First-principles data

r2SCAN run on CsPbI3 (P4/mbm) finished: mean electron mass = 0.20 electron masses
GFN1-xTB (tight binding) run on Si₅C₄Ge (R3m), at 7.5 gigapascals finished: density of states within about 0.2 eV of the Fermi level = 0.170 states/eV per atom
r²SCAN+rVV10 run on AuO₂ (R3̄m) finished: density = 10.27 g/cm³, mean distance to the nearest neighbour = 2.099 Å, lattice constant a = 3.330 Å, lattice constant c = 11.56 Å, shortest distance from Au to another atom = 2.099 Å
LAK run on simple cubic Si, at 10 gigapascals finished: volume = 14.7 Å³ per atom [observed: Si (Fd-3m) at ambient pressure: volume 20.02 Å³/atom (diffraction)]
PBE+D3(BJ) run on Ti₅S₂Se₈ (P3̄m1) finished: volume = 19.9 Å³ per atom
WC run on fcc Rh finished: density of states within about 0.2 eV of the Fermi level = 1.313 states/eV per atom, mean Fermi velocity = 6.103 10⁵ m/s, shear modulus (Hill average) = 171.7 GPa, Young's modulus (Hill average) = 430.4 GPa, elastic constant C11 = 458.9 GPa, elastic constant C12 = 207.1 GPa [observed: shear modulus 147 GPa (fcc, 298 K, annealed), Young's modulus 372 GPa (298 K), C11 412.6 GPa (single crystal, 300 K), C12 194 GPa (single crystal)]
PBEsol run on Sn₂Ge₃Te₅ (C2/m), +1.5% (001) biaxial strain, out-of-plane dimension fixed finished: energy relative to the unstrained cell = 4.880 meV/atom, mean in-plane stress, positive in tension = 1.893 GPa
PBE run on HgMg₂STe₂ (P3m1) finished: energy of formation = -0.74 eV per atom
SCAN run on Pt₂Pd₂GeSi₃ (Pm), -2.4% uniaxial deformation along [100] finished: computed band gap = 0.00 eV
r2SCAN run on tetragonal CsO₂ (I4/mmm), at 6 gigapascals finished: lattice constant a = 4.114 Å, lattice constant c = 6.913 Å, density = 4.679 g/cm³, mean distance to the nearest neighbour = 1.819 Å, change in volume = -15.51 % [observed: CsO2 (I4/mmm) at ambient pressure: a = 4.477, c = 7.35 Å (diffraction); CsO2 (tetragonal, I4/mmm) at ambient pressure: density 3.77 g/cm³ (298 K)]
PW91 run on Heusler TiFe2Sn (Fm-3m) (remark: doubtful) finished: density of states within about 0.2 eV of the Fermi level = 0.112 states/eV per atom
MACE-MPA-0 (machine-learned potential) run on Mo2N (R-3m), -0.75% uniaxial strain along [0001] finished: volume = 11.8 Å³ per atom [observed: unstrained Mo2N (I41/amd): volume 11.76 Å³/atom (diffraction)]
PBEsol run on Si₂TaGeO₈ (Pmm2) finished: energy of formation = -2.23 eV per atom
PBEsol run on H₂CdO₂ (Cm), +1% uniaxial deformation along [100] finished: mean transverse strain = -0.365 %
PET-MAD-S 1.6+D3(BJ) (machine-learned potential) run on Ga₄TeSeS₂ (P3m1) finished: shear modulus (Hill average) = 20.28 GPa, Young's modulus (Hill average) = 50.51 GPa, elastic constant C11 = 96.37 GPa, elastic constant C12 = 25.39 GPa, elastic constant C13 = 11.05 GPa, elastic constant C33 = 40.60 GPa
PBEsol run on In₄TeSe₂S (Fmm2), under biaxial strain of -3% in the (001) plane finished: energy relative to the unstrained cell = 10.89 meV/atom, mean in-plane stress, positive in tension = -2.269 GPa
PBEsol run on SiGe (P3m1), under biaxial strain of -0.8% in the (0001) plane finished: volume = 21.2 Å³ per atom
PET-OMat-S (machine-learned potential) run on Na₆CTe (P6̄m2) finished: volume = 26.0 Å³ per atom
PBE run on Cd4SSe2Te (Cm), -3% uniaxial strain along [010] (remark: doubtful: the gap is so narrow that the bands may be inverted) finished: mean electron mass = 0.06 electron masses
PBEsol run on Hf4MoSe10, sheet finished: computed band gap = 0.00 eV
PBE run on La₂GaAlO₆ (R3̄) finished: lattice constant a = 5.508 Å, lattice constant c = 13.33 Å, density = 6.690 g/cm³, mean distance to the nearest neighbour = 2.038 Å
r2SCAN run on HfMoTiN3 (Imm2) (remark: doubtful: it includes the strain energy of another functional's geometry) finished: energy of formation = -1.43 eV per atom
PBE run on Ni12CdAl3 (P4/mmm) finished: computed band gap = 0.00 eV
PBE run on HfTa₂Nb₄N₇ (C2/m) finished: density of states within about 0.4 eV of the Fermi level = 0.375 states/eV per atom
PBEsol run on Ta₂ZrC₃ (Immm) finished: density of states within about 0.2 eV of the Fermi level = 0.288 states/eV per atom
PBE run on B2 ScAl finished: volume = 19.3 Å³ per atom
PBE0@PBE run on MgZnSi₂O₆ (Cm), under biaxial strain of +0.5% in the (100) plane finished: computed band gap = 6.37 eV
PBEsol run on Pd3AuCu4 (Pmm2), -1% uniaxial strain along [001] finished: volume = 13.3 Å³ per atom
PBE run on Sn₄SeS₇, two-dimensional (2D) nanosheet finished: mean electron mass = 0.37 electron masses
PBE+U run on AgInMn₂O₆ (C2/c) finished: energy of formation = -1.56 eV per atom
rSCAN run on GeSb₂Te₄, two-dimensional (2D) nanosheet, in-plane strain: +1%, biaxial (remark: doubtful) finished: ionization potential = 4.79 eV
PBE run on Li₄AgF₅ (C2/m), under biaxial strain of +0.75% in the (001) plane finished: computed smallest direct gap = 2.876 eV